orthorhombic Ag11CuSn4 in #42 was studied in PBE+D3(BJ), where its electronic density of states near the Fermi level (within about 0.4 eV) equals 0.253 states/eV per atom. Within PW91, cubic BaSrHfTiO6 in #216 (remark: doubtful) is found to have a directionally averaged hole effective mass (harmonic mean) of 1.189 m₀. rhombohedral MoAsI in #160 (uniaxial [1-100] strain of +2%, laterally clamped) was studied in PBE+D3(BJ), where its electronic density of states near the Fermi level (within about 0.2 eV) equals 0.245 states/eV per atom, its mean Fermi speed equals 3.383 10⁵ m/s, its E_strain equals 3.648 meV per atom and its axial stress under uniaxial loading (tensile positive) equals 2.803 GPa. tetragonal ScPS4 (scandium thiophosphate) in #82 was studied in PBEsol, where its electron effective mass m* equals 1.49 m₀. Within PBEsol, tetragonal MnO2 (manganese(IV) oxide) in #136 (same cell size and shape as PtO2) is found to have a density of states at the Fermi level of 0.487 states/eV per atom, a spin polarisation near the Fermi level of 98.40 % and a maximum spin magnetic moment on a single atom of 2.666 Bohr magnetons. In experiments on unstrained MnO2 (P42/mnm), the ordered moment is 2.34 μB (for Mn). tetragonal KLaRu2O6 in #123 (shear strain of +4.5% between the [100] and [001] directions) was studied in PBE, where its mean nearest-neighbour distance equals 2.113 Å, its smallest first-neighbour distance of ruthenium equals 1.882 Å and its maximum first-shell Ru–neighbour separation r_max equals 2.035 Å. Within LDA, Li2Ca in Fd-3m is found to have a mean atomic volume of 25.6 Å3/atom. As measured, Li2Ca (Fd-3m) has a volume of 28.94 Å³/atom (diffraction). Within LDA, rhombohedral Hf2Zr2Ti3N7 in #160 ((0001) in-plane biaxial strain of -0.75%) is found to have a lattice parameter along the a axis of 3.072 Å, a c-axis lattice parameter of 53.11 Å, a ρ of 8.964 g/cc, a mean nearest-neighbour distance of 2.163 Å, a smallest first-neighbour distance of zirconium of 2.232 Å and a maximum first-shell Zr–neighbour separation r_max of 2.236 Å. orthorhombic ordered Ge0.875Si0.125 in #31 was studied in PBEsol, where its mean atomic volume equals 22.4 Å3/atom. Mo5As4 in I4/m was studied in AM05, where its mean atomic volume equals 16.6 Å3/atom. zinc-blende ZnO was studied in PBEsol (remark: without LO-TO splitting), where its highest optical phonon frequency at Γ equals 385 1/cm. In the lab, ZnO (P63mc) shows a highest zone-centre phonon of 551.7 cm⁻¹ (single crystal, 10 K, inelastic neutron scattering). Within PBEsol, orthorhombic KNaTaNbO6 in #47 is found to have a lowest ω_opt(Γ) (< 0 if imaginary) of -81.96 1/cm. Within PW91, a sheet of GaTe (gallium monotelluride) is found to have a calculated Eg (direct) of 1.632 eV. A sheet of ZrSSe (same cell size and shape as SnSSe) was studied in PBE, where its lowest ω_opt(Γ) (< 0 if imaginary) equals 104.1 1/cm. Within rSCAN, tetragonal InLiO in #123 ((110) in-plane biaxial strain of +3%) is found to have an electronic density of states near the Fermi level (within about 0.2 eV) of 0.134 states/eV per atom and a mean in-plane stress σ∥ (positive = tensile) of 4.049 GPa. monoclinic ordered Hg0.375Zn0.625Se in #6 ((001) in-plane biaxial strain of +2%) was studied in PBE, where its maximum first-shell Se–neighbour separation r_max equals 2.706 Å and its strain perpendicular to the (001) plane equals -1.375 %.